Computed values

According to MACE-MPA-0 (machine-learned potential), Al5PAs3Sb [Imm2] has an average volume per atom of 23.9 A^3/atom.
According to rev-vdW-DF2, BN [P-6m2] has an average volume per atom of 8.9 A^3/atom. In the lab, BN (F-43m) shows a volume of 5.91 Å³/atom (diffraction).
According to r²SCAN, N3Nb2Zr [Amm2] has an average volume per atom of 11.3 A^3/atom.
At the MACE-MPA-0 (machine-learned potential) level, ordered Sn0.5Si0.5O2 [Pmmm] shows an average volume per atom of 10.4 A^3/atom.
According to LDA, Br3CsF3In2Rb [R3m] has an average volume per atom of 25.6 A^3/atom.
According to SevenNet-l3i5 (machine-learned potential), MgCd3Zn4O8 [R-3m] has an average volume per atom of 11.5 A^3/atom.
At the LDA level, N3OV4 [Pm-3m] shows an average volume per atom of 8.4 A^3/atom.
According to PBEsol, ordered Cd0.5Zn0.5Te [I-42d] has an average volume per atom of 30.6 A^3/atom.
According to PET-OMat-S (machine-learned potential), Al2CuNi [Cm] has an average volume per atom of 12.8 A^3/atom.
According to PBE, GeN2OSi [Cm] has an average volume per atom of 13.3 A^3/atom.
According to PBEsol, ordered Zn0.25Cd0.75Te [P-43m] has an average volume per atom of 32.2 A^3/atom.
At the optB88-vdW level, Mo2SSe3 [Cm] shows an average volume per atom of 20.6 A^3/atom.
According to MACE-MPA-0+D3(BJ) (machine-learned potential), ordered ZrGe0.5Si1.5O6 [P2] has an average volume per atom of 14.7 A^3/atom.
At the MACE-MPA-0 (machine-learned potential) level, ordered CsMgCl1.5I1.5 [Pm] shows an average volume per atom of 37.7 A^3/atom.
At the PBEsol level, CsH6KMn [F-43m] shows an average volume per atom of 17.0 A^3/atom.
At the PBE+D3(BJ) level, InS [C2/m] shows an average volume per atom of 22.9 A^3/atom. Measurements on InS (Pnnm) find a volume of 23.29 Å³/atom (diffraction).
At the SevenNet-0 (machine-learned potential) level, B1 CNb shows an average volume per atom of 11.4 A^3/atom. When it is measured, the volume is 11.16 Å³/atom (diffraction).
At the MEAM (force field) level, CoCu2 [C2/m] shows an average volume per atom of 11.7 A^3/atom.
According to PBE, ordered Al0.25Ga0.75Sb [P-43m] has an average volume per atom of 29.9 A^3/atom.
According to r²SCAN, ordered Sc0.6Al0.1Ga0.3N [Amm2] has an average volume per atom of 10.6 A^3/atom.
At the PBE level, CMoTi [P3m1] shows an average volume per atom of 12.7 A^3/atom.
At the PBE level, gamma′-AlCu3 shows an average volume per atom of 12.5 A^3/atom.
According to PBEsol, ordered Hf0.5Ti0.5Mo0.5W0.5O4 [Pm] has an average volume per atom of 11.3 A^3/atom.
According to MACE-MPA-0 (machine-learned potential), GeO6Si2 [C222] has an average volume per atom of 14.8 A^3/atom.
At the r2SCAN+D3(BJ) level, S4Se2Zr3 [C2/m] shows an average volume per atom of 23.7 A^3/atom.
According to PBEsol, lautite (AsCuS) has an average volume per atom of 18.9 A^3/atom. As measured, AsCuS (Pnma) has a volume of 19.37 Å³/atom (diffraction).
According to PBE, CrSi2-type HfSn2 has an average volume per atom of 22.7 A^3/atom.
According to r²SCAN, ordered Mg0.5Cd0.5SO4 [Amm2] has an average volume per atom of 11.8 A^3/atom.
At the PBEsol level, ordered TiGe0.5Si1.5 [C2] shows an average volume per atom of 14.2 A^3/atom.
At the PBE level, LiC [Immm] shows an average volume per atom of 11.7 A^3/atom. In the lab, LiC (Immm) shows a volume of 11.99 Å³/atom (diffraction).
At the PBEsol level, CrHfN3Ti [I4mm] shows an average volume per atom of 9.9 A^3/atom.
At the PET-OMAD-S (machine-learned potential) level, GaAlSeS2 [Cm] shows an average volume per atom of 19.8 A^3/atom.